First-principles data

Compound; Symmetry; System; Functional; Remark; Result; expt.
In31PbN32; Pm-3m; -; r2SCANh; -; volume 12.6 Å^3/atom; -
Rh3ScSi2; P6/mmm; -; r2SCAN; -; bulk modulus 196 GPa; -
K2NiF4-type MgK2F4; -; -; r2SCAN+rVV10; -; volume 14.5 Å^3/atom; -
Ba2SnTe3; Pnma; (111) surface; r2SCAN+rVV10; perhaps lowered by a distortion; surface energy γ 0.39 J m⁻²; -
Th2OsSi2; C2/m; -; r2SCAN+rVV10; -; calculated band gap 0.00 eV; -
NbTlF6; R-3; -; r2SCAN+rVV10; -; "modulus of rigidity 4 GPa; tensile modulus 10 GPa"; -
AlHf3N4; Pm-3m; (110) surface; r2SCAN+rVV10; -; work function Φ 2.60 eV; -
BaNd2NiO5; Immm; -; HSE06; 4f levels left out; calculated lowest direct bandgap 3.67 eV; -
BeSnP2; I-42d; (001) surface; r2SCAN+rVV10; -; surface energy γ 1.21 J m⁻²; -
Ru3NiAs6P2; P2/m; -; r2SCAN; -; net magnetic moment μ 0.00 μ_B/atom; -
Al3YN4; Cm; -; r2SCAN; -; bulk modulus 168 GPa; -
CrInCl6; C2; -; r2SCAN+rVV10; -; "density 3.24 g/cc; energy above the convex hull of competing phases 8 meV/atom; cohesion energy 3.30 eV atom⁻¹"; -
InSbO4; Cmmm; -; r2SCAN; -; "density 6.76 g/cc; energy above the convex hull of competing phases 24 meV/atom; cohesion energy 4.42 eV atom⁻¹"; InSbO4 (tetragonal, P42/mnm): density = 6.89 g/cm³ (calculated from lattice parameters)
PbBe16Si15As16P16; P1; -; r2SCANh; -; "calculated E_gap with SO coupling 1.67 eV; density 3.57 g/cc; energy above the convex hull of competing phases 21 meV/atom"; -
TaTi2Si6; C222; -; r2SCAN; -; bulk modulus 167 GPa; -
Nb10Sr22O47; P1; -; r2SCAN; -; volume 15.5 Å^3/atom; -
Al3AgAs2Se2; P-4m2; -; r2SCAN; -; dE_g/dT near 300 K (fixed lattice, r2SCAN phonons) -0.238 meV/K; -
BiAg3Se3; R3c; -; r2SCAN; -; ΔE_f -0.21 eV atom⁻¹; -
lime (CaO); -; -; a hybrid's calculation of manganese's light (HSE06 ΔSCF on r2SCAN+U's structure, scaled to measurement); -; luminescence energy of divalent manganese 2.086 eV; -
ScCuS2; P3m1; (10-11) slab; r2SCAN+rVV10; may be polar; surface energy γ 0.75 J m⁻²; -
HgAg2GeTe3S; Cm; -; HSEsol; -; "calculated lowest direct bandgap 0.51 eV; density 6.57 g/cc; energy above the convex hull of competing phases 32 meV/atom"; -
ErInO3; P63cm; -; HSE06; 4f levels left out; "calculated lowest direct bandgap 3.74 eV; calculated E_gap with SO coupling 3.47 eV"; -
Ge7CF32; I-43m; -; optB86b-vdW; -; calculated band gap 5.51 eV; -
Ca2Mg(PO4)2·2H2O; P-1; -; r2SCAN; -; volume 9.7 Å^3/atom; volume = 9.77 Å³/atom (diffraction)
Ba2GeN; P2_1/c; -; r2SCAN+rVV10; -; ΔE_f -0.70 eV atom⁻¹; -
Y3CdO; Pm-3m; -; r2SCAN+rVV10; -; ΔE_f -1.49 eV atom⁻¹; -
Al4GaAs5; Imm2; (1 1 0) slab; r2SCAN; -; surface energy γ 1.06 J m⁻²; -
Os2K3RbO6; P-3; -; r2SCAN; -; "density 4.22 g/cc; energy above the convex hull of competing phases 49 meV/atom; cohesion energy 4.48 eV atom⁻¹"; -
TiMn7Na32O32; P1; -; r2SCAN+U; the magnetic order is undecided; net magnetic moment μ 0.29 μ_B/atom; -
Co3Fe2Si; Cmmm; (1 0 0) slab; r2SCAN; -; surface energy γ 2.42 J m⁻²; -
Pd5Se8; F-43m; (3 1 1) slab; r2SCAN; -; surface energy γ 0.47 J m⁻²; -
PtAgPS2; P2_1/c; -; HSE06; -; ΔE_f -0.40 eV atom⁻¹; -